DFT results

CeCl2F2 (I4/mmm) by HSE → theoretical direct band gap 2.99 eV
BaSn2V2O8 (R-3m) by r²SCAN → highest hole effective mass in any crystal direction 11.43 m_0, vertical energy spacing from the valence band edge to the next band below 1.27 eV, minimum interband spacing to the next-higher band over near-edge electron states 0.01 eV, minimum splitting between the top two valence bands near the VBM 1.22 eV
YScBrCl2 (C2/m) by r2SCAN+rVV10 (remark: without LO-TO splitting) → ω_max(Γ) 282 cm⁻¹
SrAl2Si2 (P-3m1) by r2SCAN+rVV10 → −ε′/ε″ (300 nm) 0.07
Y2InH2 (I4/mmm) by r²SCAN → minimum over directions of the r2SCAN phonon-limited resistivity ρ at 300 K 20.34 uOhm cm, ratio of the largest to the smallest principal resistivity calculated with r2SCAN 1.68, r2SCAN electron-phonon resistivity at 77 K in the Ziman approximation 4.48 uOhm cm, r2SCAN phonon-limited TCR at 300 K 0.371 % per K, Drude relaxation time at 300 K 14.1 fs, Drude plasma frequency calculated with r2SCAN 3.84 eV
NiGeSe (P213) by r2SCAN+rVV10 → ρ_calc 7.23 g cm⁻³, formation energy with respect to competing phases 32 meV atom⁻¹, E_coh per atom 4.21 eV atom⁻¹, DOS at EF 0.11 per eV per atom
cubic perovskite cesium calcium chloride (Pm-3m) by r2SCAN+rVV10 → theoretical direct band gap 6.32 eV
ZrOS (P4/nmm) by a learned potential, on a structure that the potential relaxed and DFT didn't → V_MLIP (MLIP-relaxed geometry, not DFT-relaxed) 13.46 Å³/atom, E_f (MLIP energy and geometry, not DFT-relaxed) -2.828 eV atom⁻¹, MLIP energy above competing phases (MLIP-relaxed structure, no DFT relaxation) -52 meV atom⁻¹ [measured: ZrOS (P213): volume 15.40 Å³/atom (diffraction)]
TaW2B2 (P4/mbm) by r²SCAN → volume 11.8 Å³/atom
Sr2CdAs2 (Cmc21) by r2SCAN+rVV10 → enthalpy of formation -1.15 eV atom⁻¹
CsLiMoSe4 (I-4) by r2SCAN+rVV10 → volume 30.4 Å³/atom
LiCaSb (Pnma), temperature: 300 by Boltzmann equation in PET-MAD, on a structure that the potential relaxed and DFT didn't → average lattice thermal conductivity at 300 K from the Boltzmann transport equation with a machine-learned potential 3.15 W m-1 K-1, maximum directional lattice thermal conductivity κ_lat at T = 300 K (BTE with MLIP force constants) 3.64 W m-1 K-1, smallest principal value of the MLIP-based BTE lattice thermal conductivity tensor at 300 K 2.36 W m-1 K-1, MLIP-based Boltzmann-transport lattice thermal conductivity anisotropy (highest/lowest direction) at 300 K 1.54, mean phonon thermal conductivity κph at 300 K for isotopically pure material (Boltzmann transport, machine-learned force field) 3.20 W m-1 K-1, average phonon linewidth-to-frequency ratio at 300 K from the Boltzmann transport equation with a machine-learned interatomic potential 1.7 %
LaRuGeO (P4/nmm) by anisotropic Eliashberg theory in PBEsol → critical temperature within the anisotropic Migdal–Eliashberg formalism 3.8 K
silver chromate (Pnma) by r2SCAN+rVV10 → ρ_calc 5.88 g cm⁻³, formation energy with respect to competing phases 9 meV atom⁻¹, E_coh per atom 4.26 eV atom⁻¹ [measured: density 5.52 g/cm³]
Mg2IrH3 (Fmmm) by GGA-PBEsol → ρ_calc 6.14 g cm⁻³, DOS at EF 0.11 per eV per atom
tetragonal BiOBr (P4/nmm) by r²SCAN (remark: without LO-TO splitting) → ω_max(Γ) 476 cm⁻¹
CsNbMoO6 (Cc) by DD-r2SCANH with spin-orbit coupling → theoretical band-gap energy 4.83 eV
Rb2Br3ClF2 (R3m) by r²SCAN → enthalpy of formation -1.46 eV atom⁻¹
LiW2N4H3 (Pm) by vdW-DF3-opt2 → total magnetic moment per atom 0.00 μB/atom
Tl3(BH4)Br2 (C222) by G0W0 with spin-orbit coupling → theoretical band-gap energy 2.98 eV
TiH4As2O9 (Iba2) by r²SCAN → theoretical band-gap energy 4.03 eV
BeZrN2 (P3m1) by r²SCAN → total magnetic moment per atom 0.00 μB/atom
Hf3ZrHg5 (I4mm) by r2SCAN+rVV10 (remark: the magnetic order is undecided) → maximum local moment m_max 0.44 μ_B, magnetization 0.10 T, magnitude of the spin polarization at the Fermi level 11 %, magnetic energy difference ΔE = E_other − EFM (lowest-energy other order) 1 meV per magnetic atom
SeCl2 (P41212) by r2SCAN+D4 → volume 29.9 Å³/atom
Ni3MnO4 (Cmmm) by r2SCAN+U → ρ_calc 6.40 g cm⁻³, formation energy with respect to competing phases 15 meV atom⁻¹
CaSn(AsO4)2 (C2/m) by r²SCAN → enthalpy of formation -1.88 eV atom⁻¹
KNO3 (Pmmn) by HSE06, on the structure from r2SCAN → electronic contribution to the relative permittivity at the HSE06 level 2.28
Ba2Rh3PdH (R3m) by linear response in PBEsol → λe-ph 0.38
thorium triselenide (P21/m) by rev-vdW-DF2 → enthalpy of formation -1.36 eV atom⁻¹
Ag2PbGeS4 (Ama2) by r²SCAN → electron effective mass 0.59 m_0
NaTlO (P21/m) by G0W0 with spin-orbit coupling → theoretical band-gap energy 2.15 eV
Ni2PdAgN (P4/mmm) by r²SCAN → maximum local moment m_max 0.57 μ_B, magnetization 0.26 T, magnitude of the spin polarization at the Fermi level 44 %, magnetic energy difference ΔE = E_other − EFM (lowest-energy other order) 17.5 meV per magnetic atom